Formula  Symmetry  Method  Remark  Theoretical E_gap [eV]  experiment
Li3Nb3TeO12  R3  DD-r2SCANH with spin-orbit coupling  -  5.17  -
Sr2Cu2NpS5  C2/m  r2SCAN  -  0.74  -
TiSnO4  Cmm2  G0W0 with spin-orbit coupling  -  3.93  -
chalcopyrite-type BeSiP2  -  DD-r2SCANH  -  2.00  -
Ba2Ge3O8  C2/m  r2SCAN  -  3.22  -
NiVO4  C2/c  HSE06  -  2.19  -
Cd3ZnS4  P-43m  DD-RSH-CAM with spin-orbit coupling  -  2.98  -
InSe  R3m  HSE06+D3  -  1.13  band gap = 1.32 eV (rhombohedral, indirect)
GaAl2N3  Cmc21  DD-RSH-CAM with spin-orbit coupling  -  5.50  GaAl2N3 (alloy, P63mc): band gap = 4.87 eV (film, optical transmittance and reflectance)
NaTbO2  I41/amd  HSE06  4f levels left out  5.63  -
Mg2CoTa2O8  C2/c  HSE06  -  4.28  -
CuCoBr4  P2/m  r2SCAN  -  0.11  -